Simulation summary

CoPd (P4/mmm) by PBEsol+SOC (remark: not the ground state) → mean density of states in a window of roughly ±0.4 eV centred on EF 1.981 states/eV per atom, largest single-site spin moment (m_max) 1.698 μB, largest magnitude of the atomic orbital moment μL 0.121 μB; vs measured: CoPd (alloy, Fm-3m): ordered moment 2 μB (for Co, neutron diffuse scattering)
CaIn2SnO6 (R3) by r2SCAN meta-GGA → static dielectric constant 11.3
K4Br2IClF4 (Amm2) by DFT (PBEsol) → directionally averaged hole effective mass (harmonic mean) 1.719 mₑ, polycrystalline shear modulus in the Voigt-Reuss-Hill approximation 6.01 GPa, isotropic Young's modulus in the Voigt–Reuss–Hill (VRH) scheme 16.43 GPa, Poisson's ratio νH in the Hill approximation 0.366, aggregate compressional wave velocity VP 2.981 km s⁻¹
orthorhombic GaCuSeS (I2_12_12_1) by PET-MAD-S 1.6 (machine-learned potential) → highest Γ-point phonon frequency of the simulation cell 323.1 cm⁻¹
tetragonal HfCaP (P4/nmm) by r2SCAN meta-GGA → electrical resistivity at 300 K 20.0 μΩ-cm
FrK2TaO4 (I-42m) by HSE06 hybrid DFT → volume per atom 22.5 Å³/atom
monoclinic Al6AgCuNi4 (C2/m) by r2SCAN meta-GGA → volume per atom 12.6 Å³/atom
tetragonal Hf3Se2 (I4/mmm), [110] axis strained uniaxially by +1% by optB88-vdW → mean density of states in a window of roughly ±0.2 eV centred on EF 0.329 states/eV per atom